{"formula": "triclinic AgNaCl₆", "sg": "No. 2", "case": "sulfur atom occupying a chlorine lattice site (3-fold site), substituted fraction x = 1/24", "xc": "DD-r²SCANH", "calculated widest gap near the Fermi level [eV]": 2.018, "calculated gap between filled and empty levels [eV]": 2.018, "net spin moment of the cell [μB]": 1, "largest spin moment on one atom [μB]": 0.665}
{"formula": "β-AlAgO₂", "case": "indium atom occupying a silver lattice site, substituted fraction x = 1/8", "xc": "HISS", "calculated widest gap near the Fermi level [eV]": 2.111, "calculated gap between filled and empty levels [eV]": 2.111, "experiment": "undoped AlAgO2 (Pna21): band gap 2.95 eV (powder)"}
{"formula": "monoclinic Ti₂Hf₂S₅Se₃", "sg": "No. 6", "case": "neutral sulfur-site vacancy (site 2 of 5), cell size N_atoms = 24", "xc": "HSE06+D3(BJ)", "calculated widest gap near the Fermi level [eV]": 0.398}
{"formula": "wolframite TaInO₄", "case": "nickel atom occupying a tantalum lattice site, substituted fraction x = 1/4", "xc": "r2SCAN meta-GGA", "calculated widest gap near the Fermi level [eV]": 2.330, "calculated gap between filled and empty levels [eV]": 0.000}
{"formula": "Ba3SiO5", "sg": "I4/mcm", "case": "Ge substituting for O (next to 6 Ba), 1 in 20", "xc": "HSE12", "remark": "doubtful: the run may have ended in a false, metastable or unconverged electronic or spin state", "calculated widest gap near the Fermi level [eV]": 1.544, "calculated gap between filled and empty levels [eV]": 0.000}
{"formula": "rhombohedral GaCoB₂O₆", "sg": "No. 148", "xc": "HSE06 hybrid DFT", "calculated widest gap near the Fermi level [eV]": 4.277, "calculated gap between filled and empty levels [eV]": 4.277}
{"formula": "rhombohedral W₂Ba₃O₉", "sg": "No. 167", "xc": "DD-RSH-CAM", "calculated widest gap near the Fermi level [eV]": 6.659, "calculated gap between filled and empty levels [eV]": 6.659}
{"formula": "Ga2PSb", "sg": "P1", "case": "Al substituting for Ga (site 4 of 6), 1 in 12", "xc": "r2SCAN meta-GGA", "calculated widest gap near the Fermi level [eV]": 0.469, "calculated gap between filled and empty levels [eV]": 0.469}
{"formula": "cubic AlCuIrNb", "sg": "No. 216", "xc": "HSE06 hybrid DFT", "calculated widest gap near the Fermi level [eV]": 0.570, "calculated gap between filled and empty levels [eV]": 0.570}
{"formula": "orthorhombic GeS₂", "sg": "No. 43", "xc": "HSE06 hybrid DFT", "calculated widest gap near the Fermi level [eV]": 3.540, "calculated gap between filled and empty levels [eV]": 3.540, "experiment": "GeS2 (amorphous): optical gap 3.07 eV"}
{"formula": "MgBi2O6", "sg": "P42/mnm", "xc": "HSEsol", "calculated widest gap near the Fermi level [eV]": 0.909, "calculated gap between filled and empty levels [eV]": 0.909, "experiment": "optical gap 1.61 eV (diffuse reflectance)"}
{"formula": "B-Nb2O5", "sg": "C2/c", "case": "H substituting for O (next to 3 Nb), 1 in 20", "xc": "DD-PBE0", "calculated widest gap near the Fermi level [eV]": 2.619, "calculated gap between filled and empty levels [eV]": 1.375, "net spin moment of the cell [μB]": 1, "largest spin moment on one atom [μB]": 0.394, "experiment": "undoped Nb2O5 (U3O8 type): band gap 3.3 eV"}